First-principles data

CBrN (space group I4mm), at 4 GPa by HISS → theoretical smallest direct gap 5.883 eV
C4H6N2O4 (space group P-1), at 2 GPa by r2SCAN+D3(BJ) → lattice constant a 5.278 Å, lattice constant b 6.891 Å, lattice constant c 7.873 Å, density 1.902 g/cm³, mean distance to the nearest neighbour 1.130 Å, shortest distance from C to its first shell of neighbours 1.082 Å [experimental value: C4H6N2O4 (P-1): a = 5.503, b = 7.058, c = 8.272 Å (single crystal, 150 K, single-crystal X-ray diffraction, on the paper's own axes)]
AgMn2Hf3 (space group P4/mmm), 10 GPa by HSEsol → volume 16 Å³ per atom
InGa2AlAs4 (space group I-4) by hybrid DFT (HSE06) → volume 24 Å³ per atom
CuRhAl12 (space group R-3) by DFT (PBEsol) → density of states within about 0.4 eV of the Fermi level 0.368 states/eV per atom
IrO2 (iridium dioxide) (space group R-3m) by r2SCAN+D3(BJ) → lattice constant a 3.137 Å, lattice constant c 12.49 Å, density 10.50 g/cm³, mean distance to the nearest neighbour 2.018 Å [experimental value: IrO2 (P42/mnm): density 11.7 g/cm³]
LaGeO2Br (space group I4mm) by DFT (r2SCAN) → energy of formation -2.4 eV per atom
In2GaFe5 (space group P4/mmm), 5 GPa by DFT (PBEsol) → net moment 1.3 μB per atom
LaPdMnGe2 (space group I-4m2), spins parallel by AM05 → density of states within about 0.4 eV of the Fermi level 0.564 states/eV per atom, spin polarisation near the Fermi level -4.26 %, largest spin moment on one atom 3.521 μB
Mo6Ta (space group R-3m) by r2SCAN+SOC → density of states within about 0.2 eV of the Fermi level 0.460 states/eV per atom
AgCrTa2 (space group P4/mmm) by vdW-DF3-opt2 → volume 16 Å³ per atom
Ni3CoFe6 (space group P4mm) by MEAM (force field) → volume 12 Å³ per atom